Formula, Symmetry, System, Method, Remark, Result, experiment
Sc-Li-Al-Sn compound ScLiAlSn, "Pmmm, no. 47", -, HSE, -, density of states within about 0.2 eV of the Fermi level 0.223 states/eV per atom; mean Fermi velocity 8.170 10⁵ m/s; shear modulus (Hill average) 54.94 GPa; Young's modulus (Hill average) 129.1 GPa; Poisson's ratio (Hill average) 0.175; longitudinal speed of sound in a polycrystal 5.685 km/s, -
Mg-La-Al compound Mg4LaAl3, "P4/mmm, no. 123", -3% biaxial strain in the (100) plane, LDA, -, "density of states within about 0.2 eV of the Fermi level 0.347 states/eV per atom; energy relative to the unstrained cell 12.68 meV/atom; mean in-plane stress, positive in tension -3.214 GPa", -
AuSbSn, "R-3m, no. 166", -, GGA-PBEsol, -, density 9.449 g/cm³; mean distance to the nearest neighbour 2.819 Å; lattice constant a 4.474 Å; lattice constant c 26.61 Å; mean distance from the Au site to its 8 nearest neighbours 2.941 Å, -
Mo-Ir-Ni compound Mo2Ir3Ni3, "P-6m2, no. 187", -, LDA, -, density of states within about 0.2 eV of the Fermi level 0.859 states/eV per atom, -
Pt-Au-Ag compound PtAuAg10, "Cm, no. 8", +0.8% uniaxial strain along [010], r²SCAN, -, lattice constant a 5.739 Å; lattice constant b 9.570 Å; lattice constant c 7.643 Å; density 11.85 g/cm³; mean distance to the nearest neighbour 2.861 Å; shortest distance from Au to its first shell of neighbours 2.869 Å, -
hafnium tantalum vanadium carbide Hf5TaVC3, "P3m1, no. 156", at 4.5 GPa, PBEsol+DMFT, -, largest lasting moment of a d shell in the paramagnet 1.372 μB; largest instantaneous moment of a d shell 2.310 μB; mass enhancement of the quasiparticles 1.704, -
Pd2B, Pnnm, -2.4% uniaxial strain along [010], HSE, -, density of states within about 0.2 eV of the Fermi level 0.205 states/eV per atom, -
SnCu2SbBi2, "Cm, no. 8", on the lattice of SnAu2SbBi2, AM05, -, density of states within about 0.2 eV of the Fermi level 0.382 states/eV per atom, -
ordered PtSe0.125S0.875, "P1, no. 1", -, GFN1-xTB (tight binding), -, volume 18.0 Å³ per atom, -
Li-Lu-Ni-Pb compound LiLuNiPb, "F-43m, no. 216", -, r²SCAN, -, energy of formation -0.43 eV per atom, -
Ta-Rh-Co-Zn compound TaRhCoZn, "I-4m2, no. 119", -, SevenNet-0 (machine-learned potential), -, volume 14.1 Å³ per atom, -
Ag-In-Bi compound Ag12In3Bi, "Im-3m, no. 229", "-3.6% uniaxial strain along [001], other dimensions held", MS1, "doubtful: the k-mesh, or the interpolation on it, may be too coarse", density of states within about 0.4 eV of the Fermi level 0.287 states/eV per atom, -
TiAgGe2, P4/nmm, -, PET-MAD-S 1.6 (machine-learned potential), -, shear modulus (Hill average) 34.88 GPa; Young's modulus (Hill average) 94.26 GPa; elastic constant C11 149.5 GPa; elastic constant C12 136.0 GPa; elastic constant C13 68.64 GPa; elastic constant C33 131.0 GPa, -
indium zirconium bromide In2ZrBr6, "R-3, no. 148", -, rev-vdW-DF2, -, energy of formation -1.36 eV per atom, -
SrAsH, "R3m, no. 160", "+1.5% biaxial strain in the (0001) plane, other dimensions held", PBEsol+D3, -, calculated band gap 0.51 eV, -
Fe-In-Sn-Pb compound Fe6In2SnPb3, "Imm2, no. 44", at 6 GPa, HSE12, not the ground state, net moment 1.36 μB per atom, -
HfMoCN, "P3m1, no. 156", -, r2SCAN+rVV10, -, density of states within about 0.2 eV of the Fermi level 0.357 states/eV per atom, -
Nb-Cu compound NbCu, "P4/mmm, no. 123", -, LDA, without LO-TO splitting, top optical phonon 249 cm⁻¹, -
InSbF6, C2/m, +1.5% uniaxial strain along [100], HSE, -, longest distance from In to its first shell of neighbours 2.089 Å; mean transverse strain 0.112 %, -
Nb3CrC2N2, P3m1, spins ferromagnetic, r²SCAN, -, density of states within about 0.4 eV of the Fermi level 0.379 states/eV per atom; spin polarisation near the Fermi level 14.27 %; largest spin moment on one atom 2.215 μB, -
CsNa2CdF5, Immm, -, PET-MAD-S 1.6 (machine-learned potential), without LO-TO splitting, top optical phonon 460 cm⁻¹, -
Mn-Fe-Pt-Ni compound MnFePt2Ni4, "Pmm2, no. 25", -1.6% biaxial strain in the (001) plane, GGA-PBEsol, -, calculated band gap 0.00 eV, -
C16H15, "P-1, no. 2", at 0.5 GPa, rVV10, without LO-TO splitting, top optical phonon 3103 cm⁻¹, -
ordered CuIn0.5Al0.5O2, "P2/m, no. 10", -, GGA-PBEsol, without LO-TO splitting, top optical phonon 702 cm⁻¹, -
Ti4PtNiAl6, Imm2, -, r²SCAN, -, volume 15.0 Å³ per atom, -
ordered Hf0.25Ti0.25Zr0.5TaGe, "P4mm, no. 99", -1% uniaxial strain along [100], r²SCAN, -, volume 18.1 Å³ per atom, -
In2Al5Sb6As, "R3m, no. 160", -, r²SCAN, -, calculated smallest direct gap 0.280 eV, -
HfGe2, Cmcm, -1% uniaxial strain along [001], CHGNet 0.3.0 (machine-learned potential), -, volume 18.1 Å³ per atom, unstrained HfGe2 (Cmcm): volume 18.03 Å³/atom (diffraction)
Sr3Sc2TiO9, P-3m1, -, r²SCAN, -, density of states within about 0.4 eV of the Fermi level 0.660 states/eV per atom, -
Zr5Se3S, "Cm, no. 8", -, GGA-PBEsol, -, density of states within about 0.2 eV of the Fermi level 0.649 states/eV per atom, -
La4As2SbBi, "P2/m, no. 10", -, r²SCAN, -, energy of formation -1.62 eV per atom, -
rock-salt gallium(III) antimonide, -, -, GGA-PBEsol, -, density of states within about 0.2 eV of the Fermi level 0.542 states/eV per atom; mean Fermi velocity 11.74 10⁵ m/s, -